| Crystal | Symmetry | System | Method | Result | measured |
|---|---|---|---|---|---|
| Bi2LaO4Cl | P4/mmm | +0.5% isotropic strain within the (001) plane | HISS | theoretical smallest direct gap 3.174 eV; hole mass (harmonic mean over directions) 0.912 m_e; median energy of the optical transitions 8.017 eV | unstrained Bi2LaO4Cl (P21/c): band gap 2.79 eV (powder, optical absorption edge) |
| C8H2Cl4O4 | C2/m | P = 6 GPa | evGW0@r2SCAN | theoretical smallest direct gap 5.436 eV | - |
| Ca4SbBr5 | C2/m | under uniaxial strain of +3% in the [010] direction | r²SCAN | theoretical smallest direct gap 1.934 eV | - |
| In2Al2BP5 | Cm | - | evGW0@r2SCAN | theoretical smallest direct gap 1.615 eV | - |
| MgCdZn2S4 | I-42m | +1.5% biaxial strain in the (001) plane | HSE | theoretical smallest direct gap 3.113 eV; hole mass (harmonic mean over directions) 0.623 m_e; energy relative to the unstrained cell 1.986 meV/atom; mean in-plane stress, positive in tension 1.019 GPa | - |
| CdTeMoO6 | P-421m | under uniaxial strain of +1% in the [110] direction | EV93 | theoretical smallest direct gap 3.354 eV | unstrained CdTeMoO6 (tetragonal, P-421m): band gap 3.59 eV |
| hexagonal perovskite barium nickelate | - | +2% isotropic strain within the (0001) plane | M06-SX | theoretical smallest direct gap 3.792 eV | - |
| HfO3 | Cmcm | - | DD-RSH-CAM | theoretical smallest direct gap 7.264 eV | - |
| KGaGeO4 | I-4 | -1% uniaxial strain along [110] | HSE | theoretical smallest direct gap 3.889 eV | - |
| Al5ScIn2N8 | Cm | - | HSE | theoretical smallest direct gap 3.311 eV | - |
| Hg2Mg3Se5 | R3m | - | HSE | theoretical smallest direct gap 1.033 eV | - |
| Ti7HfO16 | P1 | under uniaxial strain of +2% in the [001] direction | HSEsol | theoretical smallest direct gap 3.881 eV | - |
| SrPbHf2O6 | Imm2 | +1.5% biaxial strain in the (100) plane | AM05 | theoretical smallest direct gap 3.663 eV | - |
| BaScGeF | P4/nmm | on the lattice of BaScSiF | HSE | theoretical smallest direct gap 1.438 eV | - |
| potassium niobate | Pm-3m | under uniaxial strain of -0.5% in the [001] direction | HSE | theoretical smallest direct gap 3.562 eV; median energy of the optical transitions 7.308 eV; energy relative to the unstrained cell 0.448 meV/atom; uniaxial stress, positive in tension -2.092 GPa | - |
| cubic zirconia | - | - | HSE06@PBE | theoretical smallest direct gap 5.705 eV | ZrO2 (monoclinic, P21/c): smallest direct gap 5.3 eV (electron energy loss spectroscopy) |
| C10H11NTe | P-1 | P = 2 GPa | optPBE-vdW | theoretical smallest direct gap 2.671 eV | - |
| C6I2N4S2 | P21/c | P = 6 GPa | r2SCAN+D3(BJ) | theoretical smallest direct gap 0.532 eV | - |
| SrPb4Te5 | R-3m | - | HSE | theoretical smallest direct gap 1.470 eV | - |
| AlGa3In4P8 | P-4m2 | - | GGA-PBEsol | theoretical smallest direct gap 1.067 eV | - |
| CuLiPb2S2F2 | P-4m2 | -3.6% isotropic strain within the (001) plane | HSE | theoretical smallest direct gap 2.491 eV; hole mass (harmonic mean over directions) 0.767 m_e; energy relative to the unstrained cell 16.65 meV/atom; mean in-plane stress, positive in tension -4.045 GPa | - |
| AlCr | Fd-3m | - | evGW0@r2SCAN | theoretical smallest direct gap 1.159 eV | - |
| C5H6IN3O2 | P212121 | P = 1 GPa | MN12-SX | theoretical smallest direct gap 2.536 eV | C5H6IN3O2 (P212121) at ambient pressure: optical gap 2.53 eV (UV-Vis transmission cutoff) |
| PbSrBaF6 | Imm2 | under uniaxial strain of -1% in the [100] direction | HSE | theoretical smallest direct gap 6.781 eV; energy relative to the unstrained cell 0.485 meV/atom; uniaxial stress, positive in tension -0.680 GPa | - |